rVV10 predicts that a nanosheet of ordered GeS0.5Se0.5 in Pmc21, orthorhombic (layer count 4) (remark: doubtful) has an IP of 4.55 eV. Experimentally, GeS0.5Se0.5 (alloy, Pnma) has an ionisation energy of 5.6 eV (XPS).
HSE06@PBE predicts that a nanosheet of Ga3 S1 Se2 in Cm, monoclinic (1L nanosheet) has a calculated E_gap of 2.98 eV.
PET-MAD-S 1.6 (machine-learned potential) predicts that the (001) surface of monoclinic HfO2 in P21/c (5.3 Å film) has a surface energy γ of 1.48 J/m2.
PBE gives the (110) face of rocksalt CaO (6.8 Å thin film) an IP of 3.72 eV.
rVV10 predicts that a nanosheet of tetragonal SnO (layer count 2) has an IP of 4.72 eV. When SnO (P4/nmm) is measured, the ionisation energy is 4.65 eV (film, p-type, measured in air, photoelectron spectroscopy in air).
PBE predicts that the (110) face of potarite (PdHg) in P4/mmm, tetragonal (10.6 Å thin film) (remark: doubtful: it includes the strain energy of another functional's geometry) has a surface energy γ of 0.64 J/m2.
MACE-MPA-0+D3(BJ) (machine-learned potential) gives a neutral P-on-N antisite in B4PN3 in P-43m (64-atom cell, from the pure elements) an E_f of 2.46 eV.
HSE06@PBE predicts that the (11-20) face of As1 I1 Mg2 in R3m, rhombohedral (6.6 Å thin film) has a calculated E_g (direct) of 2.091 eV.